Calculated properties

| Formula | Space group | Case | Theory | Remark | Result | observed |
|---|---|---|---|---|---|---|
| Y3U2Ru4 | C2/m | (20-1) surface | DFT-r2SCAN | - | surface formation energy 1.3 J m-2 | - |
| double perovskite Sr2NiUO6 | - | - | HSEsol | - | computed smallest direct gap 3.28 eV; mass density 7.18 g/cm^3; E_compound − E_competing phases 29 meV per atom | - |
| monoclinic K2Hf2S5 | C2/m | - | r²SCAN+rVV10 | - | ΔH_f -1.8 eV atom⁻¹ | - |
| LiNbO3-type ZnTiO3 | - | - | DFT-HSE06 | - | computed smallest direct gap 4.59 eV | ZnTiO3 (R-3): band gap 3.06 eV |
| hexagonal Ba2Mn2As2O | P63/mmc | - | r²SCAN+rVV10 | - | net magnetization 0.0 μ_B/atom | - |
| orthorhombic V3GaN | Cmcm | - | DFT-r2SCAN | - | ΔH_f -0.8 eV atom⁻¹ | - |
| rhombohedral PrInTe2 | R-3m | - | DFT-HSE06 | 4f levels left out | computed energy band gap 0.1 eV | - |
| tetragonal HfZr2Ge2 | P4/mbm | - | DFT-r2SCAN | - | ΔH_f -0.9 eV atom⁻¹ | - |
| rhombohedral Ba2Zr7O16 | R-3 | - | r²SCAN, of the electrons alone, at long wavelengths | - | birefringence δ 0.060; refraction index 2.144 | - |
| 8H-ZnS | - | - | Boltzmann equation in the hybrid HSE06 | - | relative coherence contribution to the lattice thermal conductivity at 300 K (BTE, HSE06) 1.35 %; ratio of κ_L along the most conductive direction to that along the least conductive at 300 K (Boltzmann transport, HSE06) 1.35; phonon ⟨Γ/ω⟩ at 300 K (HSE06, BTE) 1.93 %; HSE06 lattice thermal conductivity κ_lat at 300 K, averaged over x, y and z 28.7 W m-1 K-1 | ZnS (F-43m): thermal conductivity 27 W/(m K) (300 K) |
| tetragonal Sc4CSb2 | I4/mmm | - | DFT-r2SCAN | - | cell volume per atom 21 Å^3/atom | - |
| Fe4CoSiB2 | I4/mcm | - | DFT-r2SCAN | - | net magnetization 1.3 μ_B/atom | Fe4CoSiB2 (alloy, tetragonal Cr5B3 type, I4/mcm): saturation moment per atom 0.905 μB (5 K, SQUID magnetometry) |
| orthorhombic Na3Ag4Sb4 | Immm | - | r²SCAN+rVV10 | - | ΔH_f -0.2 eV atom⁻¹ | - |
| tetragonal Cd4BeS5 | I-4 | - | DFT-HSE06 | - | computed energy band gap 2.6 eV | - |
| cubic Sr3MgO | Pm-3m | - | DFT-r2SCAN | the magnetic order is undecided | net magnetization 0.1 μ_B/atom | - |
| orthorhombic Nd2ZnSi3 | Imm2 | - | DFT-r2SCAN | 4f moments left out | net magnetization 0.0 μ_B/atom | - |